With harmonic transition-state theory on RPBE//rev-vdW-DF2, we obtain for the reaction RhCp(CO)2* → RhCp(CO)* + CO* on Rh(111) precovered with 1.3 (Cp) per nm² (1.57 nm² cell) (remark: may be too fast, as any rise to the separated fragments isn't counted) a base-10 logarithm of the reaction probability per incident gas molecule at 300 °C, if not blocked by the layer of 0.0.
Calculations on the gas-phase ion-pair formation e⁻ + AlHMeCl → AlMeCl⁺ + H⁻ + e⁻ with CCSD(T)//ωB97X-D3(BJ) (remark: not checked against measurements) yield a thermochemical reaction threshold ΔE(0 K) of 9.82 eV.
Calculations on the reaction C6H6N* + H2O → aniline + OH* at a full inhibitor layer of aniline (bound by aniline + OH* → C6H6N* + H2O; 4.2 per nm²) on Cu₂O(100) with 5.6 bridging OH/nm² (model of native copper oxide) (1.43 nm² cell) with optB88-vdW//r2SCAN+rVV10 (remark: r2SCAN+rVV10 missed its lab check on layers' densities and losses) yield an E(separated products) − E(separated reactants) of 0.68 eV.
Calculations on the gas-phase reaction BH2(NMe2) → BH2 + NMe2 with PBE0-D3(BJ) (remark: not checked against measurements) yield an enthalpy of bond dissociation at 298 K of 542.0 kJ/mol and a reaction entropy at 298 K and 1 bar of 184 J/(mol K).
With r2SCAN-D4//PBE0-D3(BJ), we obtain for the gas-phase reaction Ta(NMe2)5 + H2O → Ta(NMe2)4(OH) + HNMe2 (remark: not checked against measurements) a ΔH_rxn at 298 K of -52.0 kJ/mol.
Calculations on the aqueous cleavage of the Si-C bond of Si(NH2)3-CH2SiH3 (a cluster model of SiCN) by acid hydrolysis with H3O⁺ (3 further explicit waters, etchant at 1 mol/L, associative path) with ωB97M-V/SMD//B3LYP-D4 (remark: this method missed its lab check; probably overstates the barrier, as another protonated group would leave first) yield a ΔG‡(25 °C, largest rise from reactants or any earlier minimum) of 142.6 kJ/mol, a base-10 logarithm of the per-bond Eyring rate in s⁻¹ at 25 °C and an etchant concentration of 1 mol L⁻¹ of -12.2 and an Eyring log(k_2/M⁻¹ s⁻¹) per bond at 25 °C and infinite dilution of 3.4.
Calculations on an O atom (bonded to 3 In; 3.38 Å from the defect) at interstitial H (charge -1; as H on metal; nearest metals In at 1.9 Å, In at 2.1 Å, In at 2.9 Å, In at 3.0 Å and Zn at 3.4 Å) in amorphous In-Ga-Zn oxide (In:Ga:Zn = 4:1:1) with r²SCAN (remark: such values missed their lab check; a learned potential made the glass; usually not the lowest form at this charge) yield a ¹⁷O C_Q of 3.34 MHz and an EFG asymmetry parameter η of 0.67.
Calculations on the 12 non-hydroxyl O atoms (those within 4 Å of the defect) at interstitial H (charge +1; as a hydroxyl; nearest metals In at 2.6 Å, In at 2.6 Å, In at 2.7 Å, Ga at 2.8 Å and Ga at 2.8 Å) in low-density a-InGaZnO₄ (ρ = 5.53 g/cm³) with r²SCAN (remark: not checked against measurements; a learned potential made the glass; includes a lasting rearrangement of the glass; without the cell's charged background, about 0.2 eV higher per unit of positive charge) yield a mean initial-state O 1s core-level shift (CLS) in binding energy vs. the same atoms without the defect of 0.01 eV.
Calculations on the gas-phase dissociation Ir(C5Me5)(CO)2 → Ir(C5Me5)(CO) + CO with ωB97M-V//ωB97X-D3(BJ) (remark: not checked against measurements; a ground state's spin is unsure) yield a bond dissociation energy at 0 K of 2.76 eV.
With r2SCAN+rVV10, we obtain for a free-standing (-101) film of 8 cation layers cut from monoclinic (P21/c) Hf0.5Zr0.5O2 (Hf and Zr in alternate planes, with 5 H2O taken up on each face per 35 Å² cell) (remark: not checked against measurements) a percent change in the distance between cation planes 1 and 2 with respect to the bulk (counting inward from each surface and averaging the two) of -3.0 %, a percent change in the distance between cation planes 2 and 3 with respect to the bulk (counting inward from each surface and averaging the two) of 2.3 %, a percent change in the distance between cation planes 3 and 4 with respect to the bulk (counting inward from each surface and averaging the two) of 0.0 % and a percent change in the distance between cation planes 4 and 5 with respect to the bulk (counting inward from each surface and averaging the two) of -0.1 %.
With r²SCAN, we obtain for aluminum substituting for silicon at the Σ5 (310)[001] symmetric tilt grain boundary in fluorite CoSi₂ (substituting on the most open Si site, one solute atom per 0.89 nm²) (remark: not checked against measurements) an E_seg relative to a substitutional site in bulk CoSi₂ (negative if bound) of -0.06 eV.
With r²SCAN, we obtain for V_O with added S near the a-Al₂O₃/a-InGaZnO₄ interface (1.2 Å into the amorphous Al2O3 from interface 1) (remark: one site in one model; includes a wider rearrangement of the stack; a lower structure may be missing; not checked against measurements) a binding energy with respect to atomic S (positive = exothermic binding), q = +2 → +2 of 0.00 eV, an E_bind of S (isolated-atom reference, positive = stable against loss of the atom), E_F at the amorphous InGaZnO₄ VBM of 0.00 eV, a sulfur binding energy (positive when bound, relative to the free atom) for a midgap Fermi level in amorphous InGaZnO₄ of 0.96 eV and a detachment energy of sulfur as a free atom when the Fermi level lies at the conduction band edge of amorphous InGaZnO₄ of 2.47 eV.
Calculations on the reaction HfCp(NMe2)3 → C11H22HfN3* + H* (by C-H scission; HfCp(NMe2)3 = (cyclopentadienyl)tris(dimethylamido)hafnium) at a full inhibitor layer of butanoic acid (bound by nPrCOOH → C4H7O* + O* + ½ H2; 4.0 per nm²), less one molecule per cell, on clean (110) facet of W (1.48 nm² cell) with r2SCAN+rVV10 yield a d(C–H) of the reacting pair at the TS of 1.43 angstrom, a d(H–W) of the reacting pair at the TS of 1.83 angstrom and a d(C–W) of the reacting pair at the TS of 2.28 angstrom.
With r2SCAN + Boltzmann transport with a constant mean free path, we obtain for 1T-CoTe₂ (r2SCAN structure) (remark: not checked against measurements; without dispersion, so weakly bound layers or chains may lie too far apart) a transverse ordinary magnetoresistance Δρ/ρ_0 (three-axis mean, B × mean free path = 100 T·nm) of 0.30 %, a transverse ordinary magnetoresistance Δρ/ρ_0 (three-axis mean, B × mean free path = 1000 T·nm) of 15 %, a longitudinal orbital MR ratio [ρ(B) − ρ(0)]/ρ(0) at Bℓ = 100 T nm, three-axis mean of 0.24 % and a longitudinal orbital MR ratio [ρ(B) − ρ(0)]/ρ(0) at Bℓ = 1000 T nm, three-axis mean of 12 %.
With r²SCAN, we obtain for an In atom (bonded to 5 O at 2.04 to 2.36 Å) in In₂O₃ in the amorphous state (defect-free, quenched sample 1) (remark: such values missed their lab check, which had only other elements; a learned potential made the glass) a QCC C_Q for In-115 of -284 MHz and an EFG asymmetry parameter η of 0.06.
With rev-vdW-DF2, we obtain for the reaction between surface-bound Ta(CH₃O)₂N and one hydrogen adatom to give Ta(CH₃O)N and CH₃OH, both adsorbed, on the N-terminated (101̄1) face of epsilon-phase TaN (remark: this method missed its lab check; the saddle is only one stage's, and another may be higher; DFT didn't follow the whole path) a transition-state energy relative to the separately adsorbed reactants of 2.44 eV.
With r2SCAN+rVV10, we obtain for a surface Ru atom (bonded to 9 Ru, and to F of the adsorbate; level with the adsorbate-free surface's top heavy atom; one of 3 alike) beside adsorbed atomic F on uncovered (0001) face of ruthenium (coverage 0.99 per nm²) a minimum Ru–Ru bond length of 2.58 angstrom, a largest bonded Ru–Ru distance of 2.73 angstrom and a r(Ru_surf–F_ads) of 2.26 angstrom.
With HSE06 + Boltzmann transport with a constant relaxation time, we obtain for L21 Ni₂VGa (r2SCAN structure) (remark: the same calculation in r2SCAN missed its lab check on Hall coefficients for a constant mean free path; the lattice has imaginary phonons at 295 K in one or more functionals) an ordinary Hall effect (OHE) coefficient at 295 K (weak field, negative for electrons) of 1.60 ×10⁻¹⁰ m³/C.
With r2SCAN+rVV10//rev-vdW-DF2, we obtain for Ir(CH₂CHCH₂)* on Si-terminated IrSi(011) (setting with b < a < c) (remark: the same calculation in rev-vdW-DF2 missed its lab check) a formation energy with Ir(s), CH₄(g) and H₂(g) as reference states of 2.50 eV.
With RPBE//r2SCAN+rVV10, we obtain for the reaction H* + H* → H2(g) (recombinative desorption) with one atom from each of two neighbouring top atoms that aren't dimerised (SiH-H and SiH-H) on H-covered Si(001)-2×1, strained by −3.0% in its plane (2.22 nm² cell) (remark: r2SCAN+rVV10 missed its lab check on barriers; a lower path may exist) a reaction barrier of 2.49 eV and a reverse reaction barrier relative to the adsorbed product state of 2.65 eV.
With r2SCAN-D4/SMD//B3LYP-D4, we obtain for H₃PO₄-assisted hydrolysis of the Si–O bond in the silicon oxynitride cluster model Si(NHSiH₃)₂(OH)-OSiH₃ in aqueous solution (3 further explicit waters, etchant at 1 mol/L, associative path) (remark: this method missed its lab check) a relative Gibbs energy of the post-reaction complex (25 °C, separated reactants as zero) of 27.1 kJ/mol.
With r2SCAN-D4/SMD//B3LYP-D4 with no outer waters and a literature proton hydration energy, we obtain for the aqueous half-reaction [Te(OH)6] + 2 e⁻ ⇌ [TeO2(OH)2]²⁻ + 2 H2O (remark: the same calculation in ωB97M-V/SMD missed its lab check; the method's mean absolute error on like measurements is 0.26 V) a standard reduction potential vs. SHE of 0.03 V.
Calculations on a free pair of neutral beryllium and zinc atoms (lowest electronic state found) with scalar-relativistic r2SCAN yield a HOMO energy at 2.4 Å of -4.66 eV.
Calculations on a Cu antisite on the Al site (Cu_Al) in CuAl₂ (I4/mcm) with PBEsol + dilute-defect thermodynamics with r2SCAN vibrations (remark: not checked against measurements) yield a log₁₀ of the thermal-equilibrium defect concentration per lattice site at 400 °C at exact stoichiometry of -4.7, a log10 c_eq (per lattice site) at 400 °C, Al-rich by 0.2 at.% of -6.8 and a log10 c_eq (per lattice site) at 400 °C, Cu-rich by 0.2 at.% of -2.7.
With scalar-relativistic LDA, we obtain for a free pair of neutral vanadium and palladium atoms (lowest electronic state found, relative to the separate atoms) (remark: not checked against measurements) an interaction potential at an internuclear distance of 2 Å of -3.294 eV.
Calculations on Nb₃Cl₇ (Cmce) with rev-vdW-DF2 yield an atomic volume of 23 Å^3/atom. When it is measured, the volume is 22.77 Å³/atom (diffraction).
With r2SCAN+rVV10, we obtain for the reaction benzotriazole → C6H5N3* (with its ring open) on clean (110) facet of Mo (1.12 nm² cell) (remark: this method missed its lab check on barriers) an energy barrier with respect to the adsorbed state of 0.17 eV and an energy of the transition state with respect to the separated reactants of -3.91 eV.
Calculations on the first transition state in the aqueous cleavage of the Si-C bond of Si(OH)F2-CH3 (a cluster model of a low-k organosilicate) by OH⁻ (3 further explicit waters, etchant at 1 mol/L, associative path; at this point: Si-O forms and 2 H transfers) with ωB97M-V/SMD//B3LYP-D4 yield a Wiberg bond order between the central Si and the leaving C of 0.79, an IAO-derived charge of the silicon center of 1.89 e, a leaving-carbon IAO charge of -0.94 e and a Si-O WBO (bond being formed) of 0.27.
With CCSD(T)//PBE0-D3(BJ), we obtain for the gas-phase reaction SnMe3(dmp) → SnMe3 + dmp (dmp: 3-dimethylaminopropyl) (remark: not checked against measurements) an enthalpy of bond dissociation at 298 K of 292.9 kJ/mol.
Calculations on the gas-phase reaction GaF3(PMe3) → GaF3 + PMe3 with PBE0-D3(BJ) (remark: this method missed its lab check) yield an enthalpy of bond dissociation at 298 K of 166.2 kJ/mol and a reaction entropy at 298 K and 1 bar of 145 J/(mol K).
With HSE06+rVV10 on r2SCAN+rVV10 geometries, we obtain for 1H-WSe₂ monolayer, free-standing, with one top-side Se point vacancy and one Ta atom (where it lands from above, in a periodic sheet of 80 atoms) an energy of the highest occupied state referenced to the atom-side vacuum level of -4.29 eV and a lowest unoccupied level relative to vacuum on the atom side of -3.38 eV.
Calculations on HfCl4 adsorbed on a full inhibitor layer of aniline (bound by aniline + OH* → C6H6N* + H2O; 4.5 per nm²) on amorphous Al₂O₃ with 7.2×10¹⁴ OH/cm² (1.11 nm² cell) with rev-vdW-DF2//r2SCAN+rVV10 (remark: not checked against measurements; one patch of a glass that a learned potential made; the slab has a lower form) yield an adsorption energy of the intact molecule, negative when bound of -0.30 eV.